- lithium phosphide (Li3P) (Fm-3m): PBEsol volume 13 Å³ per atom [measured: Li3P (P63/mmc): volume = 14.63 Å³/atom (167 K, diffraction)]
- HfTaNbN3 (I4mm): PBE+rVV10L (remark: doubtful: it includes the strain energy of another functional's geometry) formation energy -1.3 eV per atom
- tetragonal PdO (P42/mmc): AM05 calculated band gap 0.0 eV [measured: band gap = 1.0 eV]
- ScAlN2 (P-4m2): mBJ calculated smallest direct gap 4.188 eV
- CMoRuSi (P3m1): PBEsol formation energy 0.0 eV per atom
- hexagonal CdS: PBEsol bulk modulus 62 GPa [measured: bulk modulus = 61.4 GPa (hexagonal, single crystal, 293 K, Reuss value from single-crystal elastic constants)]
- cubic AsB, -0.8% biaxial strain in the (111) plane: PBE mean electron effective mass 0.30 electron masses
- Sr-Pb compound SrPb (P4/mmm): PBEsol volume 33 Å³ per atom [measured: SrPb (Cmcm): volume = 35.66 Å³/atom (diffraction)]